Simulation summary

SevenNet-0 (machine-learned potential) run on Ca5Pt4 (C2/m), (001) plane strained biaxially by +2.25%, remaining dimensions unchanged finished: E_strained − E_unstrained = 9.901 meV/atom, mean biaxial stress (tension positive) = 2.812 GPa
DFT-r2SCAN run on Na4Cd4P2BiSb (Pm), applied [100]–[010] shear of +1.12% finished: calculated electronic band gap = 0.00 eV
DFT-PBEsol run on CrNiCo4Al2 (R-3m) finished: electronic density of states near the Fermi level (within about 0.2 eV) = 1.016 states/eV per atom, spin polarisation in the vicinity of the Fermi level = 30.00 %, shear modulus (VRH average) = 75.57 GPa, isotropic Young's modulus in the Voigt–Reuss–Hill (VRH) scheme = 202.1 GPa, elastic stiffness coefficient c11 = 374.6 GPa, elastic stiffness coefficient c12 = 149.4 GPa
DFT-r2SCAN run on Lu3Se2S (Immm) finished: ρ = 9.286 g/cm^3, mean nearest-neighbor separation = 2.693 Å, cell length a = 3.902 Å, b lattice parameter = 5.509 Å, c lattice constant = 11.89 Å, Lu-site bond length averaged over the 6 nearest neighbours = 2.778 Å
DFT-r2SCAN run on Hg2Mg2S3Te (P4mm) finished: electronic density of states near the Fermi level (within about 0.2 eV) = 0.162 states/eV per atom
BEEF-vdW run on HfPdMn (I4mm) (remark: not the ground state) finished: total magnetic moment per atom = 1.10 Bohr magnetons per atom
MACE-MPA-0 (machine-learned potential) run on ordered In0.4Sc0.6N (R3m) finished: shear modulus (VRH average) = 41.23 GPa, isotropic Young's modulus in the Voigt–Reuss–Hill (VRH) scheme = 111.1 GPa, elastic stiffness coefficient c11 = 195.4 GPa, elastic stiffness coefficient c12 = 98.51 GPa, elastic stiffness coefficient c13 = 81.46 GPa, elastic stiffness coefficient c33 = 182.8 GPa
DFT-r2SCAN run on CaCdGa3 (I-4m2) finished: elastic stiffness coefficient c33 = 136.6 GPa, elastic stiffness coefficient c44 = 35.64 GPa, Hill-averaged Poisson ratio = 0.254, longitudinal acoustic velocity (polycrystalline average) = 4.267 km s⁻¹, S-wave velocity of the polycrystalline material = 2.450 km s⁻¹, Debye temperature derived from elastic moduli = 294.2 K
DFT-r2SCAN run on Ca2InSbO6 (R3) finished: ρ = 5.341 g/cm^3, mean nearest-neighbor separation = 2.070 Å, cell length a = 5.640 Å, c lattice constant = 13.97 Å, Ca-site bond length averaged over the 6 nearest neighbours = 2.422 Å
DFT-PBEsol run on TbPt4Au (F-43m), on the lattice of TbNi4Au finished: electronic density of states near the Fermi level (within about 0.2 eV) = 1.421 states/eV per atom, spin polarisation in the vicinity of the Fermi level = -75.42 %, max. atomic spin moment ms = 5.910 μB
vdW-DF-cx run on ordered In0.875Al0.125Sb (Pmm2), uniaxially strained by -4.5% along [001] (remark: doubtful: the cells may differ in a second way, such as a distortion that only some of them made, so their differences needn't come from the stated change) finished: electronic density of states near the Fermi level (within about 0.4 eV) = 0.410 states/eV per atom
Stillinger-Weber (force field) run on HgTe (F-43m), -3% biaxial strain in the (110) plane finished: average volume per atom = 32.7 Å^3/atom [measured: unstrained HgTe (F-43m): volume 33.85 Å³/atom (diffraction)]